| formula | space group | case | method | remark | result | observed |
|---|---|---|---|---|---|---|
| zinc indium telluride (ZnIn₂Te₄) | I4̄, tetragonal | - | r2SCAN0 | - | calculated largest Eg near the Fermi energy 2.743 eV; calculated highest occupied to lowest unoccupied eigenvalue gap 2.743 eV | band gap = 1.4 eV (indirect, photoconductivity) |
| MoNi4 | I4/m | (110) surface, 4.1 Å film | LDA | - | specific surface energy 3.40 J m-2 | - |
| ordered YSc₀.₅Al₀.₅N₂ | R3m, rhombohedral | - | PET-OMAD-S (machine-learned potential) | - | bulk modulus B 185 GPa | - |
| ordered GaTe₀.₅Se₀.₅ | P6₃mc, hexagonal | - | PBE+D3(BJ) | - | direction-averaged hole mass mh (harmonic mean) 0.160 m₀ | - |
| cubic strontium titanium oxide | - | substitutional In on the Ti site (In_Ti), In doping level: 25% | PBEsol | - | a-axis length 3.966 Å; ⟨dNN⟩ (dopant site, 6-fold coordination) 2.086 Å; volume change per atom 5.499 % | - |
| barium tellurite (BaTeO₃) | P2₁/m, monoclinic | (001) surface plane, film thickness 13.5 Å | SCAN | - | EA 2.32 eV | - |
| Hf₂ZnCaO₄F₄ | Cm, monoclinic | - | SevenNet-0 (machine-learned potential) | - | bulk modulus B 104 GPa | - |
| SiCO₄ | C222₁, orthorhombic | substitutional B on the C site (B_C), substituted fraction x = 1/4 | PBEsol | - | a-axis length 6.361 Å; b-axis lattice constant 6.364 Å; c-axis length 6.221 Å; ⟨dNN⟩ (dopant site, 4-fold coordination) 1.455 Å; volume change per atom 3.307 % | - |
| InAl2P3 | Imm2 | (100) surface, 7.9 Å film | PBEsol | - | calculated min. direct gap 1.605 eV | - |
| ordered NbTe₁.₅S₀.₅ | - | nanosheet | r2SCAN | - | formation energy -0.69 eV atom⁻¹ | - |
| molybdenum (Mo) | - | (110) surface plane, film thickness 15.7 Å | optB86b-vdW | - | work function Φ 4.75 eV | work function = 4.95 eV ((110) face) |
| Mg2GeSnN4 | Pc | - | PBE | - | average distance from Sn to its 4 nearest neighbors 2.086 Å | - |
| GaIn₂AsSb₂(010) | Imm2, orthorhombic | film thickness 13.3 Å | LDA | - | work function Φ 4.65 eV | - |
| ordered Sn₀.₂₅Ge₀.₇₅ | R3m, rhombohedral | neutral H interstitial defect (Hᵢ), supercell of 28 atoms | r2SCAN | - | maximum host-atom displacement 0.456 Å | - |
| ordered Mg₀.₅Cd₀.₅Se(112̄0) | P3m1, trigonal | film thickness 8.5 Å | HSE06@PBE | - | ionization potential 6.60 eV | - |
| CaV2O6 | C2/m | (110) surface, 3.5 Å film | PBE | - | mean distance to the closest neighbouring atom 1.762 Å; separation of the film's two opposite outermost atomic planes 2.289 Å; shortest nearest-neighbor distance 1.665 Å | - |
| magnesium metasilicate (MgSiO₃) | R3c, rhombohedral | - | PBE | - | calculated electronic band gap 5.48 eV | MgSiO3 (enstatite, Pbca): band gap = 8.8 eV (300 K, normal-incidence specular reflectance) |
| tungsten(IV) selenide (WSe₂) | - | nanosheet | PBE | - | EA 3.37 eV | - |
| FeB-type titanium monosilicide(010) | - | film thickness 7.2 Å | PBE | - | work function Φ 4.01 eV | - |
| AlGa₂As₃ | Cm, monoclinic | neutral Al vacancy (V_Al), supercell of 30 atoms | PBE | - | total spin magnetic moment of the cell 1.02 μ_B; maximum atom-resolved spin moment 0.103 μ_B | - |
| anti-Th3P4-type La₄Sb₃ | - | - | PBEsol | - | a-axis length 9.568 Å | a = 9.649 Å (diffraction) |
| B₄N₃P | R3̄m, rhombohedral | - | HSE06@PBE | - | calculated min. direct gap 3.947 eV | - |
| Hg₂AsI(112̄0) | R3m, rhombohedral | film thickness 4.4 Å | LDA | - | ionization potential 5.81 eV | - |
| rhombohedral lanthanum oxide fluoride | - | neutral Cu interstitial defect (Cuᵢ), supercell of 24 atoms | WC | - | total spin magnetic moment of the cell 1 μ_B; maximum atom-resolved spin moment 0.339 μ_B | - |
| α-tantalum metal(001) | - | film thickness 16.6 Å | PBE | - | work function Φ 3.82 eV | work function = 4.15 eV (single crystal, (001) face) |
| NaYOS | P3m1, trigonal | - | PBEsol | - | calculated electronic band gap 3.23 eV | - |
| S | Cmmm | (001) surface, 10.3 Å film | PBE | - | mean distance to the closest neighbouring atom 2.345 Å; separation of the film's two opposite outermost atomic planes 8.010 Å; shortest nearest-neighbor distance 2.106 Å | - |
| Ni2Pt4GeSi5 | Pm | - | PBE | - | average volume per atom 14.2 Å³ per atom | - |
| MnP-type PdSi | Pnma | Sb substituting for Si, 1 in 16 | r2SCAN | doubtful: it includes the strain energy of another functional's geometry | ΔE_sub 1.00 eV | - |
| Sn2SSe | Pmn21 | (100) surface, 4.1 Å film | LDA | - | ionization potential 5.14 eV | - |
| rock-salt indium(III) nitride(001) | - | film thickness 7.1 Å | PBE+SOC | - | density of states within about 0.2 eV of the Fermi energy 0.152 states/eV per atom | - |
| orthorhombic antimony(III) sulfide | - | - | PET-OMAD-S+D3(BJ) (machine-learned potential) | - | average volume per atom 21.8 Å³ per atom | volume = 24.38 Å³/atom (293 K, diffraction) |